Calculated properties

When Be₂GeSiAs₄ (I4̄) is calculated with QSGW with the vertex, the bandgap Eg (QSGW + vertex) is 1.62 eV and the minimum direct band gap from QSGW with vertex corrections is 2.04 eV.
We ran QSGW with the vertex on Sr2CaZr3O9 (P4/mmm) and found that its bandgap Eg (QSGW + vertex) is 6.67 eV and its minimum direct band gap from QSGW with vertex corrections is 7.15 eV.
When BaAg₂SnS₄ (I222) is calculated with QSGW with the vertex, the bandgap Eg (QSGW + vertex) is 1.75 eV and the minimum direct band gap from QSGW with vertex corrections is 2.44 eV. When it is measured, the band gap is 1.77 eV (orthorhombic, single crystal).
When ZrGeTe4 (Cmc21) is calculated with QSGW with the vertex, the bandgap Eg (QSGW + vertex) is 0.82 eV and the minimum direct band gap from QSGW with vertex corrections is 0.95 eV. As measured, it has a band gap of 0.5 eV (photoresponse onset).
When In₂GeSe (I4̄2d) is calculated with QSGW with the vertex, the bandgap Eg (QSGW + vertex) is 0.55 eV and the minimum direct band gap from QSGW with vertex corrections is 0.55 eV.
We ran QSGW with the vertex on InGeS3 (P-31m) and found that its bandgap Eg (QSGW + vertex) is 2.29 eV and its minimum direct band gap from QSGW with vertex corrections is 2.98 eV.
We ran QSGW with the vertex on chromatite (calcium chromate) and found that its bandgap Eg (QSGW + vertex) is 5.43 eV and its minimum direct band gap from QSGW with vertex corrections is 5.43 eV.
When BiMg₂O₄ (P222₁) is calculated with QSGW with the vertex, the bandgap Eg (QSGW + vertex) is 2.57 eV and the minimum direct band gap from QSGW with vertex corrections is 3.17 eV.
We ran QSGW with the vertex on Ag3PS4 (Pmn21) and found that its bandgap Eg (QSGW + vertex) is 2.63 eV and its minimum direct band gap from QSGW with vertex corrections is 2.63 eV. Experiment gives it an optical gap of 2.43 eV (at room temperature, by diffuse reflectance).
When GaGeO₃ (P3̄1m) is calculated with QSGW with the vertex, the bandgap Eg (QSGW + vertex) is 5.57 eV and the minimum direct band gap from QSGW with vertex corrections is 5.65 eV.
We ran QSGW with the vertex on sodium indate (R3̄m) and found that its bandgap Eg (QSGW + vertex) is 5.06 eV and its minimum direct band gap from QSGW with vertex corrections is 5.14 eV. In experiments on it, the band gap is 3.85 eV (powder, diffuse reflectance) and the band gap is 3.9 eV (powder).
We ran QSGW with the vertex on TeSe₄ (Cc) and found that its bandgap Eg (QSGW + vertex) is 1.36 eV and its minimum direct band gap from QSGW with vertex corrections is 1.47 eV. Experimentally, TeSe4 (amorphous) has an optical gap of 1.48 eV (film, 298 K, Tauc plot). Experimentally, Te0.2Se0.8 (alloy, P3121) has a band gap of 1.53 eV (film, transmittance and reflectance).